Simulation summary

[DFT-PBEsol] ordered Si1.5Ge0.5C (I-4m2): lattice constant a = 3.255 Å, lattice constant c = 14.84 Å, density = 3.820 g/cm³, mean distance to the nearest neighbour = 1.987 Å, shortest distance between two atoms = 1.918 Å
[HSE06@PBE] InBPSb (P3m1), (11-20) surface, 7.9 Å film: ionization energy = 4.98 eV
[DFT-PBEsol] ordered Zr0.25Ti0.75S2 (Cm): density = 3.353 g/cm³, mean distance to the nearest neighbour = 2.335 Å, lattice constant a = 11.31 Å, lattice constant b = 4.835 Å, lattice constant c = 9.788 Å, β of the conventional cell = 114.7 °
[DFT (r2SCAN)] SrCa3Zn2N4 (Amm2) (remark: doubtful): hole mass (harmonic mean over directions) = 0.802 m_e
[DFT-PBEsol] K5Ba2Sb3 (potassium barium antimonide) (I4/mmm), (100)-oriented surface, 8.7-Å-thick slab: mean distance to the nearest neighbour = 3.493 Å, distance between the film's outermost nuclei = 6.372 Å, shortest distance between two atoms = 3.407 Å
[rev-vdW-DF2] Ti-W compound Ti2W3 (C2/m): density of states within about 0.2 eV of the Fermi level = 1.111 states/eV per atom
[PET-MAD-S 1.6 (machine-learned potential)] Li4PH (I41/a): elastic constant C44 = 27.50 GPa, highest zone-centre vibration of the computed cell = 904.8 cm⁻¹, Poisson's ratio (Hill average) = 0.185, longitudinal speed of sound in a polycrystal = 7.146 km/s, transverse speed of sound in a polycrystal = 4.443 km/s, elastic Debye temperature = 596.4 K
[DFT (r2SCAN)] TlCsClI (P4mm), (110)-oriented surface, 10.3-Å-thick slab: electron affinity = 1.89 eV
[DFT (r2SCAN)] HfTaNbC3 (hafnium tantalum niobium carbide) (P3m1), (11-20)-oriented surface, 4.8-Å-thick slab: work function = 3.80 eV
[HSE06@PBE] ZnSe (P4/nmm), sheet, 4 layers: ionization energy = 6.28 eV; vs experiment: ZnSe (F-43m): ionisation energy = 6.82 eV (vacuum-cleaved surface)
[SevenNet-l3i5 (machine-learned potential)] ScBaO2I (Cmcm), neutral missing O atom (VO), 30-atom simulation cell, with respect to the elemental phases: defect formation energy = 4.80 eV
[DFT-PBEsol] NbMo2CN2 (P-6m2), B substituting for C, 1 in 4: density of states within about 0.4 eV of the Fermi level = 0.209 states/eV per atom
[DFT (LDA)] Ga3Te2Se (Cm), As-on-Te substitution (AsTe) (site 1 of 4), 8.33% As substitution: calculated widest gap near the Fermi level = 0.501 eV, calculated gap between filled and empty levels = 0.000 eV; vs experiment: Ga3Te2Se (alloy, C2/m): band gap = 1.78 eV (nanostructure, room-temperature photoluminescence)
[PET-OMat-S (machine-learned potential)] B20 nickel monosilicide, neutral Ni-on-Si antisite (NiSi), Ni-rich environment, 32 atoms per supercell: defect formation energy = -2.23 eV
[DFT-PBE] NbAlN2 (niobium aluminum nitride) (P-3m1), neutral Nb-on-Al antisite (NbAl), biaxial ε∥ = +2.4%, (0001) plane in the ordered lattice's basis, cell size 36 atoms: mean outward shift of the defect site's first shell of neighbours = 0.051 Å, largest shift of a host atom = 0.052 Å
[optB88-vdW] CaIrSi3 (calcium iridium silicide) (I4mm), As-on-Si substitution (AsSi) (5-fold site), 1 out of 15: density of states within about 0.4 eV of the Fermi level = 0.346 states/eV per atom
[DFT-PBEsol] ordered ZnSe0.25Te0.75 (P-4m2): lattice constant a = 4.226 Å, lattice constant c = 11.87 Å
[DFT-PBEsol] LuS (P63/mmc), (10-10) surface, 18.8 Å film: mean distance to the nearest neighbour = 2.664 Å, distance between the film's outermost nuclei = 17.61 Å, shortest distance between two atoms = 2.624 Å
[DFT-PBEsol] ordered In0.4Al0.6As (Cm), Sn-on-As substitution (SnAs) (site 2 of 3), 1 out of 15 (remark: doubtful): substitution energy = 1.73 eV
[DFT (r2SCAN)] calcium subnitride (R-3m), (11-20)-oriented surface, 7.1-Å-thick slab: mean distance to the nearest neighbour = 2.239 Å, distance between the film's outermost nuclei = 5.405 Å, shortest distance between two atoms = 2.190 Å
[DFT-PBE] beta1-ZnNi, (110)-oriented surface, 11.5-Å-thick slab: density of states within about 0.2 eV of the Fermi level = 0.444 states/eV per atom
[DFT-PBEsol] Pt2Al3 (P-3m1), neutral O interstitial, under -0.8% of biaxial strain in the (0001) plane, 30-atom cell, Al-rich: defect formation energy = -1.01 eV
[DFT-PBE] WC-type NbN (P-6m2), (11-20) surface, 5.9 Å film: work function = 4.01 eV; vs experiment: NbN (phase not stated): work function = 3.92 eV
[hybrid DFT (HSE06)] ordered Si0.5Ge0.25Sn0.25 (P-4m2), Pb-on-Sn substitution (PbSn), 25% Pb doping, +2.4% biaxial strain in the (001) plane: calculated widest gap near the Fermi level = 0.567 eV, calculated gap between filled and empty levels = 0.567 eV
[vdW-DF-C09] Sc2BC2, (110) film, thickness ≈ 9 Å, Ga substituted for the outermost Sc: density of states within about 0.2 eV of the Fermi level = 0.347 states/eV per atom
[DFT (LDA)] AuAgSSe (R3m): lowest optical phonon at the zone centre (negative if imaginary) = 23.49 cm⁻¹
[DFT-PBEsol] ordered Si0.5Ge0.5O2 (P21), (100)-oriented surface, 4.4-Å-thick slab: calculated band gap = 4.24 eV
[r2SCAN+D3(BJ)] γ-InSe (R3m), Cd substituting for In (site 1 of 2), 1 in 14: substitution energy = 0.88 eV
[WC] NbSSe, sheet: density of states within about 0.4 eV of the Fermi level = 0.698 states/eV per atom
[optB86b-vdW] Ge3Si3N8 (P-6), O substituting for N (next to 2 Ge and 1 Si), 1 in 16: calculated widest gap near the Fermi level = 1.814 eV, calculated gap between filled and empty levels = 0.000 eV
[r2SCAN+rVV10] Hf2ZrTa3N6 (hafnium zirconium tantalum nitride) (P3m1), S-on-N substitution (SN) (site 6 of 6), 1 out of 24: substitution energy = 3.23 eV
[DFT (r2SCAN)] protactinium dicarbide, (001) film, ~9 Å thick: work function = 4.43 eV